When a (001) film of Ag (about 8 Å thick, with Pd for the outermost Ag) is calculated with GGA-PBE (remark: doubtful), the N(E) within ~0.2 eV of EF is 0.534 states/eV per atom. We ran GGA-PBE on a (101)-oriented surface of tetragonal intermetallic NiIn2 (space group I4/mcm) (thickness t = 6.3 Å) and found that its calculated band gap is 0.00 eV. When the (001) surface of rock-salt YN (space group Fm-3m) (12.3 Å film) is calculated with HSE06@PBE, the calculated smallest valence-to-conduction band gap at the same k-point is 1.346 eV. As measured, bulk YN (Fm-3m) has a smallest direct gap of 1.45 eV (powder, optical absorption edge). We ran revTPSS on the Si_Sb defect (next to 3 Ge and 1 Hg) in rhombohedral HgGeSb2 (space group R3m) (12.5% Si-doped) (remark: doubtful: the k-mesh, or the interpolation on it, may be too coarse) and found that its N(E) within ~0.4 eV of EF is 0.310 states/eV per atom. When a (100)-oriented surface of tetragonal Pb4SnSe5 (lead tin selenide) (space group I4/mmm) (thickness t = 6.4 Å) is calculated with GGA-PBEsol, the electron work function is 4.07 eV. We ran GGA-PBEsol on a (001)-oriented surface of alpha-LaC2 (thickness t = 16.3 Å) and found that its average nearest-neighbor distance is 1.716 Å, its extent of the slab's atomic coordinates along the surface normal is 14.29 Å and its shortest interatomic contact is 1.288 Å. We ran optB88-vdW on rhombohedral Si9C8N (space group R3m) (well-separated dopants) (remark: doubtful: it includes the strain energy of another functional's geometry) and found that its pair interaction energy (negative = attractive) is -0.054 eV. When 1T-RhTe2 (space group P-3m1) is calculated with GGA-PBE (remark: doubtful: it includes the strain energy of another functional's geometry), the E_form is -0.26 eV/atom. We ran GGA-PBE on a (110)-oriented surface of beta′-MgAg (thickness t = 13.9 Å) and found that its N(E) within ~0.2 eV of EF is 0.360 states/eV per atom. We ran WC on the (100) surface of HfSiTe (space group P4/nmm) (3.7 Å film) (remark: doubtful: it includes the strain energy of another functional's geometry) and found that its γ_surf is 1.47 J/m2. When the neutral V_In defect (next to 1 P and 3 Sb) in rhombohedral ordered In0.75Al0.25P0.5Sb0.5 (space group R3m) (32 atoms per supercell, pure elements as reference) is calculated with GGA-PBE (remark: doubtful: it includes the strain energy of another functional's geometry), the formation energy E_f is 0.46 eV. We ran GGA-PBE on hexagonal intermetallic YMn6Sn6 (space group P6/mmm) and found that its magnetization M is 0.99 μB per atom. We ran GGA-PBE on tetragonal Fe6PtGe (iron platinum germanide) (space group P4/mmm) and found that its volume is 12.5 Å^3/atom. We ran BLYP on a (110)-oriented surface of δ-TiH2 (thickness t = 10.8 Å) and found that its N(E) within ~0.2 eV of EF is 0.553 states/eV per atom. We ran WC on Sn3GeO8 (space group P2/m) (remark: doubtful: it includes the strain energy of another functional's geometry) and found that its E_form is -1.72 eV/atom. We ran GGA-PBE on monoclinic GeCSi10 (space group Cm) and found that its D_calc is 2.704 g/cc, its average nearest-neighbor distance is 2.178 Å, its lattice parameter a is 6.484 Å, its lattice constant b is 11.26 Å, its cell length c is 6.510 Å and its angle β between the conventional lattice vectors a and c is 109.1 degrees. We ran PBE+U on the F_O defect (next to 2 Zr) in monoclinic ordered PbZr0.5Ti0.5O3 (space group Pm) (1-in-18 replacement) and found that its calculated largest gap near EF is 2.644 eV and its calculated E_gap (HOMO-LUMO) is 0.000 eV. We ran r²SCAN on a (010)-oriented surface of orthorhombic ordered NbW0.5Mo0.5 (space group Cmmm) (thickness t = 6.8 Å) (remark: doubtful: it includes the strain energy of another functional's geometry) and found that its γ_surf is 2.79 J/m2. When a (100)-oriented surface of tetragonal CaFe2PAs (space group I4mm) (thickness t = 7.7 Å) is calculated with GGA-PBEsol, the calculated band gap is 0.00 eV. We ran optB88-vdW on a (010)-oriented surface of orthorhombic MoFeP (molybdenum iron phosphide) (space group Pnma) (thickness t = 5.5 Å) (remark: doubtful) and found that its N(E) within ~0.2 eV of EF is 1.233 states/eV per atom. We ran rigid-ion Morse (force field) on ZnSiO3 ilmenite and found that its stiffness matrix element C44 is 64.14 GPa and its ν_VRH is 0.321. We ran GGA-PBEsol on a slab model of the (001) surface of SiO2 (thickness ≈ 9 Å, S substituted for the outermost O) and found that its ionization energy is 7.06 eV. We ran GGA-PBEsol on hexagonal PtAs (platinum arsenide) (space group P6_3/mmc) and found that its E_form is -0.26 eV/atom. We ran optB88-vdW on a 2D form of rhombohedral InSe (indium selenide) (space group R3m) (2 layers thick) and found that its ionization energy is 5.81 eV.